Computed values

With r²SCAN, we obtain for B20 manganese monosilicide (P2_13, No. 198) a wavelength (dip in reflectance) of 660 nm and a reflectance (dip in reflectance) of 45 %.
Calculations on Sn2BaF10 (C2/c, No. 15) with r²SCAN yield an electrons per atom (filled shells, F 2p) of 5.6 and a band centre from the valence band top (filled shells, F 2p) of -1.32 eV.
Calculations on C16H12BrN3S (P-1, No. 2) with r2SCAN+rVV10 yield an electrons per atom (filled shells, S 3p) of 3.1, a band centre from the valence band top (filled shells, S 3p) of -5.37 eV, an electrons per atom (filled shells, Br 4p) of 5.0 and a band centre from the valence band top (filled shells, Br 4p) of -3.88 eV.
With r²SCAN, we obtain for CuV3Ta2 (P6_3/mmc, No. 194) a quadrupole coupling size (V) of 4.22 MHz, a highest NQR line (V) of 0.876 MHz, a field gradient Vzz (Cu) of 1.79 ×10²¹ V/m², a field gradient's asymmetry (Cu) of 0.00, a quadrupole coupling size (Cu) of 9.54 MHz and a highest NQR line (Cu) of 4.77 MHz.
With r2SCAN shifted to the HSE06 gap, we obtain for La4O4S3 (Amm2) an onset of direct absorption at 1 per μm of 3.64 eV, a theoretical onset above band gap of 0.25 eV, an onset of direct absorption at 10 per μm of 3.76 eV, a direct absorption at 589 nm of 0.00 per μm and an efficiency of an ideal solar cell 0.5 μm thick by direct absorption of 0.8 %.
Calculations on Ag2MgLa (P6_3/mmc, No. 194) with r²SCAN yield a mean Bader charge (La) of 1.41 e, a mean Bader charge (Mg) of 1.32 e and a mean Bader charge (Ag) of -1.37 e.
With HSE06, we obtain for Mg2B2O5 (P-1) a theoretical least direct gap of 7.27 eV and a theoretical band gap with spin-orbit coupling of 7.17 eV.
With r2SCAN+U, we obtain for Cu3As4O6F6 (I23, No. 197) a field gradient Vzz (Cu) of 24.6 ×10²¹ V/m², a field gradient's asymmetry (Cu) of 0.24, a quadrupole coupling size (Cu) of 131 MHz, a highest NQR line (Cu) of 66.2 MHz, a field gradient Vzz (As) of -28.3 ×10²¹ V/m² and a field gradient's asymmetry (As) of 0.00.
Calculations on NiTaB (P2_1/m, No. 11) with r²SCAN yield an absorption of a small sphere in water (400 to 700 nm) of 10 μm²/μm³ and an absorption of a small sphere in water (700 to 1350 nm) of 3.4 μm²/μm³.
As measured, Rb2PtCl6 (Fm-3m) has a volume of 26.81 Å³/atom (diffraction). With r2SCAN+rVV10, we obtain for rubidium hexachloroplatinate (Fm-3m, No. 225) a volume of 26.3 Å³ per atom.
Calculations on SrRhB2O6 (R-3, No. 148) with r²SCAN yield an absorption of a small sphere in water (400 to 700 nm) of 5.9 μm²/μm³ and an absorption of a small sphere in water (700 to 1350 nm) of 1.1 μm²/μm³.
With r2SCAN+rVV10, we obtain for KAsSe2 (Cc, No. 9) a distance to the next valence band of 0.00 eV.
With r²SCAN, we obtain for Sc8Ge3AsTe4 (R-3m, No. 166) a mean Bader basin volume (Sc) of 11.9 Å³, a mean Bader basin volume (Ge) of 32.1 Å³, a mean Bader basin volume (As) of 31.8 Å³ and a mean Bader basin volume (Te) of 37.2 Å³.
With r2SCAN shifted to the HSE06 gap, we obtain for NiZn4Se5 (P1, No. 1) a theoretical onset above band gap of 0.18 eV, an onset of direct absorption at 10 per μm of 2.51 eV, a direct absorption at 589 nm of 3.1 per μm and an efficiency of an ideal solar cell 0.5 μm thick by direct absorption of 19.7 %.
Calculations on ordered Sr0.8Ca0.2Se (I4/mmm, No. 139) with r2SCAN+rVV10 yield a bulk modulus of 48 GPa.
Calculations on MgMnTiP3O12 (Cc, No. 9) with r2SCAN+U yield a formation energy of -2.68 eV per atom.